DFT results

| formula | space group | theory | remark | top zone-centre optical mode [cm⁻¹] | experiment |
|---|---|---|---|---|---|
| yttrium arsenate | I4_1/amd, tetragonal | SevenNet-0 (machine-learned potential) | without LO-TO splitting | 630 | highest zone-centre phonon = 888 cm⁻¹ (powder, Raman) |
| PuPd3C | Pm-3m | DFT-PBEsol | without LO-TO splitting | 401 | - |